Simulation summary

compound, symmetry, experimental value, functional, volume [Å³ per atom]
Al1 Ca8 Cu2, "C2/m, #12", -, r2SCAN, 31.5
RbKAu2Te2, P-3m1, -, r²SCAN+rVV10, 31.5
Ca1 H6 Ir1 K1, "F4̄3m, #216", -, r2SCAN, 11.8
2H delafossite CuFeO₂, -, volume 11.42 Å³/atom (diffraction), r²SCAN+U, 11.4
Cs1 K1 O4 Ru1, "P2₁/m, #11", -, r2SCAN, 20.1
C₁₀H₁₄Cu₂I₂N₄Se₂, "P2₁/c, #14", "volume 12.27 Å³/atom (298 K, diffraction)", r²SCAN+rVV10, 11.7
At3 Y2, "C2/m, #12", -, r²SCAN+rVV10, 41.2
C₁₂H₃₆Br₂P₄Tc, "I4̄2m, #121", -, r²SCAN+rVV10, 9.5